First-principles data

We ran HSE06@PBE on Zn3CdSO3 [Pm, No. 6] and found that its computed energy band gap is 1.48 eV.
When Nb2TaK3O9 [P4/mmm, No. 123] is calculated with DFT-PBEsol, the computed E_g^dir is 2.020 eV.
When HfMg2GeO6 [R3, No. 146] is calculated with DFT (r2SCAN), the formation energy from the elements is -2.92 eV per atom.
When Al3Cu [Pm-3m, No. 221] is calculated with EAM (force field), the Hill shear modulus is 39.93 GPa, the modulus of elasticity (Hill average) is 106.2 GPa, the elastic stiffness coefficient c11 is 142.4 GPa, the elastic stiffness coefficient c12 is 84.47 GPa, the elastic stiffness coefficient c44 is 49.51 GPa and the ν_VRH is 0.330.
We ran MEAM (force field) on CuCo [P6_3/mmc, No. 194] and found that its average volume per atom is 11.6 Å³ per atom.
We ran SevenNet-l3i5 (machine-learned potential) on ordered Hf0.5Zr0.5O2 [Cmmm, No. 65] (under biaxial strain of +0.5% in the (001) plane) and found that its strain-induced change in total energy is 0.654 meV per atom and its mean in-plane stress σ_∥ (positive = tensile) is 1.601 GPa.
When ScInCu2O4 [P-3m1, No. 164] is calculated with WC, the CBM effective mass is 0.47 m₀.
We ran MACE-MPA-0 (machine-learned potential) on Cu2OSe [P-6m2] and found that its formation energy from the elements is -0.18 eV per atom.
When GeSi2O6 [C222, No. 21] is calculated with DFT-PBEsol, the distance from oxygen to the furthest atom in its first coordination sphere is 1.733 Å.
When AlRuO3 [Pm-3m] is calculated with DFT-PBEsol (remark: not the ground state; doubtful: the run may have ended in a false, metastable or unconverged electronic or spin state), the magnetic moment per atom is 0.00 μB/atom.
We ran DFT-PBEsol on stannite copper manganese tin sulfide [I-42m, No. 121] and found that its DOS within ~0.2 eV of E_F is 0.132 states/eV per atom, its spin polarization near the Fermi level is 18.93 % and its maximum local spin moment is 3.983 μ_B. Measurements on it find an ordered moment of 4.28 μB (single crystal, for Mn, 2 K, single-crystal neutron diffraction).
We ran DFT-PBE on GaInO3 [R3c, No. 161] (remark: doubtful: it includes the strain energy of another functional's geometry) and found that its formation energy from the elements is -1.59 eV per atom.
We ran SCAN on Zr2CSn MAX phase (under biaxial strain of +1.5% in the (0001) plane) and found that its DOS within ~0.2 eV of E_F is 0.361 states/eV per atom.
We ran DFT-PBEsol on MoSTe [F-43m, No. 216] and found that its unit cell dimension a is 10.14 Å, its density is 6.511 g/cm^3 and its average nearest-neighbor distance is 2.505 Å.
We ran PBE0 on gamma-copper monobromide (initial space group I-4m2) and found that its computed E_g^dir is 2.370 eV. As measured, it has a band gap of 3.0 eV.
We ran LAK on SnHgS2 [P4/mmm, No. 123] and found that its computed energy band gap is 0.00 eV.
When VTiBa2S6 [P-3m1, No. 164] (uniaxial strain ε = -0.75% along [11-20]) is calculated with DFT-PBEsol, the mean transverse normal strain is 0.184 %.
We ran DFT-PBE on t-zirconium(IV) oxide (under biaxial strain of -1.2% in the (001) plane) and found that its unit cell dimension a is 3.568 Å, its cell parameter along the c axis is 5.295 Å, its density is 6.073 g/cm^3, its average nearest-neighbor distance is 2.059 Å, its smallest first-neighbour distance of zirconium is 2.059 Å and its distance from zirconium to the furthest atom in its first coordination sphere is 2.059 Å. In the lab, unstrained ZrO2 (tetragonal, P42/nmc) shows a = 5.11 Å (face-centred fluorite-type cell) and a density of 6.1 g/cm³.
We ran DFT-PBE on CuAgAs2S2 [Pmn2_1, No. 31] (under biaxial strain of +0.5% in the (001) plane) and found that its unit cell dimension a is 3.906 Å, its length of lattice vector b is 11.94 Å, its cell parameter along the c axis is 5.658 Å, its density is 4.851 g/cm^3, its average nearest-neighbor distance is 2.328 Å and its smallest first-neighbour distance of sulfur is 2.253 Å.
When ZrIr4Zn [F-43m] is calculated with DFT (LDA), the DOS within ~0.2 eV of E_F is 0.782 states/eV per atom.
We ran DFT-PBEsol on SbAlAs2 [P3m1, No. 156] (remark: without LO-TO splitting) and found that its highest optical phonon frequency at Γ is 248 cm^-1.
When SnInAg5Sb [Pmm2, No. 25] is calculated with PET-OMAD-S (machine-learned potential), the formation energy from the elements is 0.03 eV per atom.
We ran vdW-DF-C09 on CoIrRu [P3m1, No. 156] and found that its DOS within ~0.4 eV of E_F is 1.216 states/eV per atom and its maximum local spin moment is 1.218 μ_B.
We ran PET-OMAD-S (machine-learned potential) on Be3Cd5Te8 [Cm, No. 8] and found that its bulk modulus B is 45 GPa.